Simulation summary

| Formula | Space group | System | Method | Remark | Result | observed |
|---|---|---|---|---|---|---|
| Cd3CoMn8O16 | C222 | - | PBE+U | - | heat of formation -1.86 eV per atom | - |
| LuPO4 | P21/c | - | PBE+D3(BJ) | doubtful: it includes the strain energy of another functional's geometry | heat of formation -2.94 eV per atom | LuPO4 (I41/amd): formation enthalpy -1956 kJ/mol (powder, 298.15 K, oxide-melt solution calorimetry) |
| Ge2MoCrSe6 | - | nanosheet | DFT-PBE | not the ground state | E_vac − E_VBM 5.16 eV | - |
| PtPdSe2S2 | #4 | - | hybrid DFT (HSE06) | - | calculated E_g^dir 1.643 eV | - |
| Mo3Cr3Ga2 | #155 | - | DFT-PBEsol | - | DOS near E_F (about ±0.2 eV) 0.624 states/eV per atom | - |
| GaB4P5 | Cm | - | PBE+D3 | - | electron effective mass m* 0.30 m0 | - |
| B2 VMn | - | - | PET-OMat-S (machine-learned potential) | - | bulk elastic modulus 222 GPa | - |
| AgNiO2 | #63 | - | DFT-PBE | - | cell volume per atom 11.7 Å³/atom | AgNiO2 (R-3m): volume 11.45 Å³/atom (diffraction) |
| FeSi-type RuSi | #198 | - | DFT-PBE | - | cell volume per atom 13.3 Å³/atom | - |
| wurtzite BeSe | - | - | DFT-PBEsol | - | calculated E_g^dir 3.956 eV | BeSe (zincblende, F-43m): smallest direct gap 5.5 eV (direct gap at zone centre) |
| YAuO2 | #194 | -1.5% equibiaxial strain in (0001) | MACE-MPA-0 (machine-learned potential) | - | cell volume per atom 16.8 Å³/atom | - |
| α-ZnAl2S4 | - | - | vdW-DF-cx | - | heat of formation -1.31 eV per atom | - |